Th4AsP3Te4 [I-42m, no. 121]
functional: DFT (r2SCAN)
calculated energy band gap: 0.00 eV

CsRbPb2Sn2O7 [P3]
functional: PBE0@PBE
calculated energy band gap: 4.67 eV

CdZnTe2 [I-42d]
functional: PBE+D2
calculated energy band gap: 1.00 eV

zinc-blende CdTe [F-43m], (110) surface, 9.2 Å film
functional: HSE06@PBE
calculated energy band gap: 2.14 eV
measured: bulk CdTe (F-43m): band gap 1.5 eV (bulk)

hafnium tin sulfide (Hf3SnS8) [P-3m1, no. 164]
functional: hybrid DFT (HSE06)
calculated energy band gap: 0.63 eV

cristobalite-type GeO2 (0 0 1) [P4_12_12, no. 92], 5.5 Å thin film
functional: LAK
calculated energy band gap: 2.64 eV
measured: bulk GeO2 (amorphous): optical gap 5.63 eV

CsSbO2 (0 0 1) [C2/c, no. 15], 4.7 Å thin film
functional: DFT-LDA
calculated energy band gap: 2.43 eV

molybdenum phosphide (MoP) [P6_3/mmc, no. 194], (10-10) face, 5.5 Å thin film
functional: DFT (PBE)
calculated energy band gap: 0.00 eV
measured: bulk MoP (P-6m2): band gap 0 eV (a metal, no gap)

HfSnGe2Si2N8 [Pm, no. 6]
functional: HSE06@PBE
calculated energy band gap: 2.98 eV

wurtzite MgO (11-20) [P6_3mc, no. 186], 5.0 Å thin film
functional: HSE06+D3(BJ)
calculated energy band gap: 4.23 eV
measured: bulk MgO (cubic, Fm-3m): band gap 7.5 eV

greenockite (CdS), (10-10) face, 3.6 Å thin film
functional: HSE06@PBE
calculated energy band gap: 2.92 eV
measured: bulk CdS (P63mc): band gap 2.4 eV (bulk)

Pb2CGe [R3m]
functional: DFT (PBEsol)
calculated energy band gap: 0.00 eV

TiGeO4 (0 1 0) [Cmmm, no. 65], 6.4 Å thin film
functional: DFT (PBEsol)
calculated energy band gap: 1.82 eV

intermetallic ThRh2 [P6_3/mmc, no. 194]
functional: DFT (r2SCAN)
calculated energy band gap: 0.00 eV

intermetallic TiTa (0 1 0) [Cmmm, no. 65], 18.6 Å thin film
functional: vdW-DF-cx
calculated energy band gap: 0.00 eV

Cd3Mg5S5Se3 [Cm]
functional: HSE06@PBE
calculated energy band gap: 2.73 eV